[rSCAN] ordered Mg₀.₂Cd₀.₂Zn₀.₆Te (Imm2): computed E_g (direct) = 1.707 eV
[HSE] AlGe₂Sb (I-42d), +1.6% biaxial strain in the (001) plane, other dimensions held (remark: without LO-TO splitting): highest optical phonon frequency at Γ = 356 cm-1
[GW (G₀W₀@HSE06)] Rb₂TlI₃ (Immm), +0.75% biaxial strain in the (001) plane: computed E_gap = 5.52 eV
[GGA-PBEsol] KBeP (P6₃/mmc) (remark: doubtful): average ε_∞ = 6.500, mean phonon thermal conductivity κ_ph at a temperature of 300 K = 14.44 W m⁻¹ K⁻¹, lattice thermal conductivity κ_⊥ (normal to c) at 300 K = 19.13 W m⁻¹ K⁻¹, c-axis lattice thermal conductivity at 300 K = 5.058 W m⁻¹ K⁻¹, directionally averaged lattice thermal conductivity at 300 K without isotope scattering = 14.68 W m⁻¹ K⁻¹, mean long-wavelength refractive index = 2.550
[MACE-MPA-0 (machine-learned potential)] rutile iridium(IV) oxide, +3.38% shear strain between [100] and [001] (remark: without LO-TO splitting): highest optical phonon frequency at Γ = 662 cm-1 [expt.: unstrained IrO2 (rutile, P42/mnm): highest zone-centre phonon 752 cm⁻¹ (Raman scattering)]
[r²SCAN] HfPdNi₂Ge₂ (P4mm): E_f = -0.45 eV/atom
[HSE] Hf₃Co₂In₃ (P-62m): volume = 18.3 A^3/atom
[DFT-LDA] NaInSe₂ (P-3m1), -3% biaxial strain in the (0001) plane: strain energy = 16.83 meV/atom, mean in-plane normal stress in the tension-positive convention = -3.952 GPa
[PET-MAD-S 1.6 (machine-learned potential)] ordered HgSe₀.₇₅Te₀.₂₅ (R3m), +2.4% biaxial strain in the (11-20) plane: volume = 31.9 A^3/atom
[r²SCAN] FeRh2In (R-3m) (remark: not the ground state): unit-cell parameter a = 4.384 Å, unit cell dimension c = 10.77 Å, D_calc = 10.46 g cm⁻³, mean nearest-neighbour (NN) spacing = 2.682 Å, shortest center-to-vertex distance in the In coordination polyhedron = 2.682 Å, first-shell In bond distance (max.) = 2.689 Å
[optPBE-vdW] HfFe₅ (F-43m), at 5 GPa: net spin moment = 1.68 μB per atom
[SevenNet-0 (machine-learned potential)] Li₂NaNbSe₄ (I-42m) (remark: doubtful: the cells may differ in a second way, such as a distortion that only some of them made, so their differences needn't come from the stated change): lowest zone-centre optic mode frequency (negative when imaginary) = 41.48 cm-1
[HSE06+D3] cinnabar (mercury(II) sulfide), +2.25% shear strain between [0001] and [1-100]: lowest zone-centre optic mode frequency (negative when imaginary) = 32.56 cm-1
[PET-OMat-S (machine-learned potential)] Mg2LaS3 (P-3m1): second-order elastic constant C44 = 45.41 GPa, polycrystalline Poisson's ratio ν (Hill average) = 0.270, polycrystalline P-wave velocity = 5.679 km s⁻¹, S-wave velocity of the polycrystalline material = 3.187 km s⁻¹, elastic Debye temperature θ_D = 386.2 K
[GGA-PBEsol] BaPdPbSi₂ (I4mm): bulk modulus B_0 = 74 GPa
[GGA-PBEsol] α′-Ag₃In (Pm-3m), +1% uniaxial strain along [111]: computed E_gap = 0.00 eV
[GGA-PBEsol] LiSrAs (P4/nmm), on the lattice of LiSrP (remark: without LO-TO splitting): highest optical phonon frequency at Γ = 424 cm-1
[r²SCAN] CdAlSbSe (R3m): hole conductivity effective mass (directional harmonic mean) = 0.209 m₀, Voigt–Reuss–Hill shear modulus = 23.84 GPa, Hill-averaged Young's modulus = 62.19 GPa, second-order elastic constant C11 = 88.92 GPa, second-order elastic constant C12 = 35.21 GPa
[optB88-vdW] ZrMoS₄ (Pm): E_f = -1.24 eV/atom
[r2SCAN+D3(BJ)] magnesium metagermanate (P2₁/m), +3.6% biaxial strain in the (001) plane: volume = 12.3 A^3/atom [expt.: unstrained MgGeO3 (C2/c): volume 10.88 Å³/atom (293 K, diffraction)]
[GGA-PBEsol] ordered Sc₀.₂In₀.₆Al₀.₂N (R3m): computed E_g (direct) = 0.517 eV
[r²SCAN] CsRb2Ir3Se6 (Cm) (remark: doubtful): hole conductivity effective mass (directional harmonic mean) = 0.894 m₀
[GGA-PBEsol] TeS (P1), -1% biaxial strain in the (001) plane: unit-cell parameter a = 4.026 Å, b = 4.135 Å, unit cell dimension c = 10.55 Å, D_calc = 5.141 g cm⁻³, mean nearest-neighbour (NN) spacing = 2.387 Å, shortest center-to-vertex distance in the Te coordination polyhedron = 2.512 Å
[GGA-PBEsol] Al5PBi2Sb2 (R3m), -0.8% biaxial strain in the (0001) plane (remark: without LO-TO splitting): highest optical phonon frequency at Γ = 409 cm-1